DFT results

* TaWMo$_{2}$ [P2/m], -2% biaxial strain in the (001) plane: DFT-PBE mean atomic volume 16.1 Å^3/atom
* PtCo$_{2}$Ni [P4/mmm]: DFT-PBE mean atomic volume 12.2 Å^3/atom
* Pt$_{3}$PdGeSi$_{3}$ [Pm], +1.5% biaxial strain in the (100) plane: vdW-DF2 mean atomic volume 17.9 Å^3/atom
* GeO$_{2}$ [P4$_{2}$/mnm], on the lattice of TiO2: DFT-PBE average nearest-neighbor distance 1.936 Å, average distance from the Ge site to its 6 nearest neighbors 1.972 Å
* BaCa$_{2}$F$_{6}$ [P$\bar{3}$m1], +1.6% biaxial strain in the (0001) plane, other dimensions held: DFT-PBEsol strain-induced change in total energy 2.717 meV atom⁻¹, direction-averaged in-plane stress σ$_{ip}$ (positive for tension) 2.333 GPa
* Hf$_{3}$Nb$_{4}$ [Fmm2], -1% uniaxial strain along [010]: PET-OMat-S (machine-learned potential) mean atomic volume 19.9 Å^3/atom
* SrTiO$_{3}$ [P4mm]: DFT-PBEsol computed band-gap energy 1.87 eV [experiment: SrTiO3 (Pm-3m): band gap 3.24 eV (powder, diffuse reflectance)]
* BiSbSeTe$_{2}$, ultrathin sheet, +0.8% uniaxial strain in its plane, at right angles to a shortest lattice vector: RPBE+D3 (remark: doubtful) electron affinity 4.43 eV
* Cu$_{2}$AuSn [F$\bar{4}$3m]: DFT-PBEsol mean atomic volume 15.7 Å^3/atom
* CoFe [C2/c]: DFT (LDA) density of states within about 0.4 eV of the Fermi energy 0.729 states/eV per atom, spin polarization around the Fermi energy -59.06 %, largest local magnetic moment (spin contribution) 2.771 Bohr magnetons [experiment: CoFe (Pm-3m): ordered moment 2.8 μB (for Fe, ordered alloy, approximate, neutron diffraction and magnetization)]
* InGaSSe [P$\bar{6}$m2], +1.5% biaxial strain in the (0001) plane: PBE+D3(BJ) strain perpendicular to the (0001) plane -1.112 %
* Ga$_{2}$TeSe, ultrathin sheet: DFT-PBE minimum optical phonon frequency ω$_{min}$ at the Γ point (imaginary modes negative) 48.14 1/cm
* TaNb$_{2}$Mo$_{3}$Co$_{7}$ [R3m]: DFT-PBEsol magnetization M 0.01 μB per atom
* Sc$_{3}$Y$_{2}$Al$_{3}$N$_{8}$ [Cm], -2.4% biaxial strain in the (010) plane, other dimensions held: DFT-PBE harmonic average of the effective mass of holes over crystal directions 0.575 m₀, strain-induced change in total energy 17.90 meV atom⁻¹, direction-averaged in-plane stress σ$_{ip}$ (positive for tension) -10.84 GPa
* Pt$_{3}$Ni$_{3}$Pb$_{2}$ [P$\bar{4}$m2]: PET-OMat-S (machine-learned potential) mean atomic volume 15.8 Å^3/atom
* Sn$_{2}$ZnTe$_{3}$ [P$\bar{3}$m1]: SevenNet-0 (machine-learned potential) (remark: without LO-TO splitting) ω$_{max}$(Γ) 147 1/cm